Simulation summary

With PBEsol, we obtain for Ti3Al (P63/mmc) (at 3 GPa) (remark: without LO-TO splitting) a highest Γ-point phonon frequency of 336 1/cm.

Calculations on HfPtSi (F-43m) (+2.4% biaxial strain in the (001) plane) with GLLB-SC yield a CBM effective mass of 1.03 mₑ.

Calculations on tetragonal Rh2IrTa (P4/mmm) with PBEsol yield an elastic stiffness constant C13 of 216.4 GPa, an elastic stiffness constant C33 of 502.6 GPa, an elastic stiffness constant C44 of 228.4 GPa, a Poisson's ratio (Voigt–Reuss–Hill average) of 0.252, an aggregate compressional wave velocity VP of 5.814 km/s and a S-wave velocity of the polycrystalline material of 3.349 km/s.

With PET-OMAD-S (machine-learned potential), we obtain for cubic ordered HgTe0.25S0.75 (P-43m) a compression modulus of 52 GPa.

When unstrained AlAs (F-43m) is measured, the smallest direct gap is 3.0 eV (300 K). With LDA, we obtain for zinc blende aluminium arsenide (F-43m) (+1% uniaxial strain along [001]) a calculated minimum direct energy gap of 1.720 eV.

With r²SCAN, we obtain for cubic vanadium dihydride (Fm-3m) (on the lattice of NbH2) a magnetization M of 0.61 μ_B/atom.

Experimentally, PdCu (Pm-3m) has a band gap of 0 eV (metallic, no gap). With LDA, we obtain for B2 PdCu a calculated Eg of 0.00 eV.

Experiment gives Ag2LiGe (Fm-3m) a = 6.326 Å (diffraction). Calculations on cubic Ag2LiGe (Fm-3m) with PBEsol yield a density ρ of 7.844 g/cm³, a mean distance to the closest neighbouring atom of 2.728 angstrom, a lattice parameter a of 6.300 angstrom and an average distance from the Ag site to its 8 nearest neighbors of 2.728 angstrom.

Calculations on trigonal magnesium germanium nitride (P3m1) with r²SCAN+D3(BJ) yield a volume per atom of 11.9 Å³/atom.

With PBEsol, we obtain for hexagonal AuRu (P-6m2) (remark: without LO-TO splitting) a highest Γ-point phonon frequency of 210 1/cm.

With PBEsol, we obtain for hexagonal RhIr3 (P-6m2) a volume per atom of 14.0 Å³/atom.

Calculations on tetragonal PtNa2H4 (I4/mmm) with PBE yield a calculated Eg of 2.13 eV.

Calculations on ScAlN2 (P-4m2) (-1% biaxial strain in the (001) plane) with PBEsol yield a compression modulus of 174 GPa.

Calculations on 1T-stannic sulfide (-1.5% biaxial strain in the (0001) plane) with LDA yield a hole effective mass mh* harmonically averaged over directions of 0.757 mₑ, a strain energy of 4.917 meV/atom and an avg. in-plane stress (+ = tension) of -2.498 GPa.

Calculations on tetragonal Al2InAs2Sb (I-4m2) with r²SCAN yield a volume per atom of 26.8 Å³/atom.

Experiment gives unstrained AlN (hexagonal, P63mc) a band gap of 6.28 eV (0 K). With HSE06@PBE, we obtain for wurtzite AlN (P63mc) (+1% biaxial strain in the (0001) plane) a calculated minimum direct energy gap of 5.326 eV.